RuO2 (P42/mnm) (+1.2% biaxial strain in the (001) plane) was studied in GFN1-xTB (tight binding), where its cell volume per atom equals 10.7 Å^3/atom. When unstrained RuO2 (P42/mnm) is measured, the volume is 10.45 Å³/atom (diffraction).

Hf3InN4 (Pm-3m) was studied in PET-OMAD-S (machine-learned potential), where its frequency of the lowest Γ-point optical mode (negative values denote imaginary frequencies) equals 137.6 cm⁻¹.

Sr2ZrPbO6 (Amm2) was studied in PBEsol0, where its calculated minimum vertical band gap equals 3.388 eV.

Fe2P-type barium diiodide was studied in HSE06@PBE, where its calculated energy band gap equals 3.95 eV.

ScGe2SbSe5 (P3m1) was studied in LDA, where its heat of formation equals -0.64 eV atom⁻¹.

Pb5C3Ge2 (P3m1) was studied in SCAN (remark: doubtful: it includes the strain energy of another functional's geometry), where its heat of formation equals 1.11 eV atom⁻¹.

rutile platinic oxide was studied in r2SCAN, where its mean density of states in a window of roughly ±0.2 eV centred on EF equals 0.302 states/eV per atom.

TaAsBr (P-6m2) was studied in LDA, where its frequency of the lowest Γ-point optical mode (negative values denote imaginary frequencies) equals 14.17 cm⁻¹.

Within MACE-MPA-0 (machine-learned potential), Ca3VCAs2 (P-6m2) is found to have a cell volume per atom of 21.9 Å^3/atom.

A sheet of GaBCO was studied in AM05, where its frequency of the lowest Γ-point optical mode (negative values denote imaginary frequencies) equals 117.6 cm⁻¹.

Within PBEsol, rock salt magnesium monosulfide (Fm-3m) is found to have a calculated energy band gap of 2.66 eV.

RuCoSi4 (R-3m) was studied in LDA, where its mean density of states in a window of roughly ±0.2 eV centred on EF equals 0.352 states/eV per atom.